| compound | symmetry | system | method | result | experiment |
|---|---|---|---|---|---|
| rock-salt InP | Fm-3m | - | hybrid DFT (HSE06) | formation energy from the elements 0.0 eV/atom | InP (F-43m): formation enthalpy = -0.39 eV/atom (298 K, thermochemical tables) |
| SnAl2CdO6 | P-3m1 | (0001) plane strained biaxially by +2% | MACE-MPA-0+D3(BJ) (machine-learned potential) | volume 12 A^3/atom | - |
| PtInSi | P4/nmm | +1.5% uniaxial strain along [110] | rSCAN | electronic density of states near the Fermi level (within about 0.2 eV) 0.303 states/eV per atom | - |
| Sn3HfS6Te2 | P3m1 | - | rSCAN | electronic density of states near the Fermi level (within about 0.4 eV) 0.180 states/eV per atom | - |
| L12 TiAl3 | Pm-3m | -3% uniaxial strain along [110], other dimensions held | mBEEF | electronic density of states near the Fermi level (within about 0.2 eV) 0.529 states/eV per atom; mean Fermi velocity ⟨vF⟩ 5.395 10⁵ m/s; strain energy 11.02 meV per atom; uniaxial normal stress (compression negative) -7.724 GPa | - |
| Si2C3 | C2/m | ε_[100] = -1%, uniaxial | hybrid DFT (HSE06) | calculated electronic band gap 1.9 eV | - |
| SnBa2As2 | Immm | - | MACE-MPA-0 (machine-learned potential) | formation energy from the elements -0.8 eV/atom | - |
| Au3Rb2CsSb2 | R-3m | - | HSE12 | E_onset (α = 10 μm⁻¹) 2.431 eV; reflectivity at 589 nm 30.16 %; refractive index at 589 nm 3.435; imaginary refractive index (589 nm) 0.076; refractive index at 193 nm 1.245; imaginary refractive index (193 nm) 1.261 | - |
| 8H-ZnS | P63mc | started as P63mc | hybrid DFT (HSE06) | lattice parameter a 3.833 Å; c 25.06 Å; mass density 4.058 g cm⁻³; mean NN distance 2.348 Å; closest interatomic contact involving zinc 2.347 Å | a = 3.82, c = 24.96 Å (8H); ZnS (hexagonal, P63mc): density = 4.09 g/cm³ |
| SnBaO3 | R-3m | - | DFT (PBEsol) | VRH shear modulus G 34.30 GPa; aggregate Young's modulus Y (VRH) 92.42 GPa; elastic constant C11 168.3 GPa; elastic constant C12 59.46 GPa; elastic constant C13 58.50 GPa | SnBaO3 (Pm-3m): shear modulus = 99.9 GPa (polycrystal, 95% dense, ultrasonic pulse-echo), Young's modulus = 244 GPa (powder, ultrasonic pulse-echo) |
| CuPt12Re3 | P4/mmm | - | r2SCAN+rVV10 | electronic density of states near the Fermi level (within about 0.4 eV) 1.088 states/eV per atom | - |
| SnNa2S2Te | Imm2 | - | PBEsol+D3(BJ)-ATM | effective mass of electrons 0.26 m0 | - |
| V5B6 | Cmmm | - | DFT (PBEsol) | volume 9 A^3/atom | - |
| In2MgSe4 | R-3m | - | HSE03 | calculated minimum direct band gap 1.173 eV | - |
| BiInRbH | P3m1 | - | optB88-vdW | elastic constant C44 12.77 GPa; Poisson's ratio (Voigt–Reuss–Hill average) 0.254; longitudinal acoustic velocity (polycrystalline average) 2.551 km s⁻¹; transverse elastic wave velocity in the polycrystal 1.464 km s⁻¹; elastic Debye temperature θD 153.4 K | - |
| Ir4In3Sn3 | P2/m | - | DFT-LDA | calculated electronic band gap 0.0 eV | - |
| TiSnO3 | R-3c | - | hybrid DFT (HSE06) | volume 12 A^3/atom | - |
| Bi2Te3 | R-3c | - | DFT (r2SCAN) | formation energy from the elements -0.2 eV/atom | Bi2Te3 (R-3m): formation enthalpy = -77.4 kJ/mol (298 K) |
| PdCoAs | P4/nmm | - | DFT (PBEsol) | elastic constant C33 333.5 GPa; elastic constant C44 40.11 GPa; Poisson's ratio (Voigt–Reuss–Hill average) 0.369; longitudinal acoustic velocity (polycrystalline average) 5.134 km s⁻¹; transverse elastic wave velocity in the polycrystal 2.339 km s⁻¹; elastic Debye temperature θD 330.4 K | - |
| CH5NSe2 | Pc | at 4 GPa | HISS | calculated electronic band gap 1.6 eV | - |
| Sn3O4 | P2_1/c | ε_[001] = -1.5%, uniaxial | rev-vdW-DF2 | effective mass of electrons 0.57 m0 | - |
| Al3PtCo2 | P4/mmm | - | TPSS | electronic density of states near the Fermi level (within about 0.2 eV) 0.319 states/eV per atom | - |
| CoGeO3 | R32 | spins alternating (10-10) planes | DFT (PBEsol) | electronic density of states near the Fermi level (within about 0.4 eV) 0.550 states/eV per atom; largest on-site spin moment 2.399 μ_B; relative energy (reference: run with ferromagnetic initial moments) -20.26 meV per Co atom | CoGeO3 (C2/c): ordered moment = 4.39 μB (single crystal, for Co, 3 K, single-crystal neutron diffraction) |
| Sn2CoLa6 | P-62m | (0001) plane strained biaxially by +1.5% | hybrid DFT (HSE06) | calculated electronic band gap 0.0 eV | - |